{"formula": "magnetite (Fe3O4)", "sg": "Fd-3m", "case": "at 15 GPa", "xc": "r2SCAN meta-GGA", "average DOS within approximately ±0.4 eV of the Fermi level [states/eV per atom]": 0.424, "spin polarisation of the electronic states near the Fermi level [%]": -98.64}
{"formula": "Ba2Au4ZnGaIn2", "sg": "C222", "xc": "r2SCAN+SOC", "average DOS within approximately ±0.4 eV of the Fermi level [states/eV per atom]": 0.519, "alloy formation enthalpy from the I-4m2 parent compounds BaAu2ZnIn and BaAu2GaIn [meV atom⁻¹]": 1.666}
{"formula": "Au3Tl2InO6", "sg": "C2/m, #12", "xc": "GGA-PBEsol", "average DOS within approximately ±0.4 eV of the Fermi level [states/eV per atom]": 0.265, "shear modulus (VRH average) [GPa]": 24.47, "Hill Young's modulus E_H [GPa]": 68.48, "Poisson's ratio (Hill)": 0.400, "longitudinal sound velocity v_l (polycrystalline) [km/s]": 3.698, "isotropic aggregate V_S [km/s]": 1.513}
{"formula": "Sc3ZnIn2", "sg": "P4/mmm, #123", "xc": "GGA-PBEsol", "average DOS within approximately ±0.4 eV of the Fermi level [states/eV per atom]": 0.676, "maximum phonon frequency at Γ (simulation cell) [cm-1]": 255.5}
{"formula": "NiPt2Co", "sg": "P4/mmm, #123", "xc": "vdW-DF-cx", "average DOS within approximately ±0.4 eV of the Fermi level [states/eV per atom]": 1.385, "spin polarisation of the electronic states near the Fermi level [%]": -55.13, "largest on-site spin moment [μB]": 1.907}
{"formula": "BaRh2Zn", "sg": "C2/m", "xc": "HISS", "average DOS within approximately ±0.4 eV of the Fermi level [states/eV per atom]": 0.300}
{"formula": "Mg2Au2AlGa", "sg": "P-4m2", "xc": "r2SCAN meta-GGA", "average DOS within approximately ±0.4 eV of the Fermi level [states/eV per atom]": 0.367, "maximum phonon frequency at Γ (simulation cell) [cm-1]": 288.1, "alloy formation enthalpy from the F-43m parent compounds MgAuGa and MgAuAl [meV atom⁻¹]": -1.920}
{"formula": "AuNi5", "sg": "Cmmm", "xc": "r2SCAN meta-GGA", "average DOS within approximately ±0.4 eV of the Fermi level [states/eV per atom]": 1.111, "spin polarisation of the electronic states near the Fermi level [%]": -72.91, "largest on-site spin moment [μB]": 0.786}
{"formula": "NbAgCo4", "sg": "F-43m", "xc": "HSE06 hybrid DFT", "average DOS within approximately ±0.4 eV of the Fermi level [states/eV per atom]": 0.629, "spin polarisation of the electronic states near the Fermi level [%]": -37.25, "largest on-site spin moment [μB]": 1.979}
{"formula": "Nb3Ge2Sn", "sg": "P3m1, #156", "xc": "r2SCAN+SOC", "average DOS within approximately ±0.4 eV of the Fermi level [states/eV per atom]": 0.807}
{"formula": "Sc9Hf2Zr", "sg": "Immm, #71", "xc": "BEEF-vdW", "average DOS within approximately ±0.4 eV of the Fermi level [states/eV per atom]": 1.571, "alloy formation enthalpy from the I4/mmm parent compounds Sc3Zr and Sc3Hf [meV atom⁻¹]": 0.179}
{"formula": "MnSb2", "sg": "I4/mcm", "measured": "MnSb2 (Pnnm): ordered moment = 2.7 μB (for Mn, 4 K, powder neutron diffraction)", "xc": "DFT-LDA", "average DOS within approximately ±0.4 eV of the Fermi level [states/eV per atom]": 0.669, "spin polarisation of the electronic states near the Fermi level [%]": -7.00, "largest on-site spin moment [μB]": 3.038}
{"formula": "RuRhPt4Al6", "sg": "I4/mmm", "xc": "HSE12", "average DOS within approximately ±0.4 eV of the Fermi level [states/eV per atom]": 0.190, "maximum phonon frequency at Γ (simulation cell) [cm-1]": 388.0}
{"formula": "TaW2MoSi8", "sg": "Pmmm", "xc": "HSE06 hybrid DFT", "average DOS within approximately ±0.4 eV of the Fermi level [states/eV per atom]": 0.170}
{"formula": "AlTe", "sg": "Fm-3m, #225", "xc": "r2SCAN meta-GGA", "average DOS within approximately ±0.4 eV of the Fermi level [states/eV per atom]": 0.365}
{"formula": "WNbRuNi", "sg": "P-1", "xc": "r2SCAN+rVV10", "remark": "doubtful: the average over energy may be far from the value at the Fermi level itself, and can even change the other way", "average DOS within approximately ±0.4 eV of the Fermi level [states/eV per atom]": 0.709}